DFT results

V₃Ge [No. 63]; PET-OMAD-S (machine-learned potential); mean atomic volume: 13.1 Å^3/atom; vs experiment: V3Ge (Pm-3n): volume 13.61 Å³/atom (diffraction)
Pd₆AuCu [No. 123]; PET-MAD-S 1.6 (machine-learned potential); Voigt–Reuss–Hill shear modulus: 43.27 GPa; VRH-averaged elastic modulus E: 119.1 GPa; elastic constant C11: 193.7 GPa; elastic constant C12: 143.5 GPa; elastic constant C13: 144.0 GPa; elastic constant C33: 197.6 GPa